First-principles data

compound  space group  system  theory  result  experiment
alpha-MnTe  P63/mmc  -2% equibiaxial strain in (0001)  SCAN  theoretical smallest direct gap 1.067 eV  unstrained MnTe (NiAs type, P63/mmc): smallest direct gap = 1.3 eV (approximate)
B2 CoAl  Pm-3m  +4.5% uniaxial strain along [111]  PBEsol  lattice constant a 2.850 Å; density 6.174 g/cm³; mean distance to the nearest neighbour 2.439 Å; shortest distance from Al to its first shell of neighbours 2.439 Å; longest distance from Al to its first shell of neighbours 2.555 Å; mean transverse strain -0.841 %  unstrained CoAl (Pm-3m): a = 2.86 Å; unstrained CoAl (B2, Pm-3m): density = 6.14 g/cm³ (from lattice parameters)
monoclinic intermetallic WMo2Ni2  C2/m  -2% uniaxial deformation along [100]  PBE  theoretical band gap 0.0 eV  -
orthorhombic copper gallium chloride (CuGaCl4)  Cmmm  under 6 GPa  HSE06  theoretical band gap 1.8 eV  -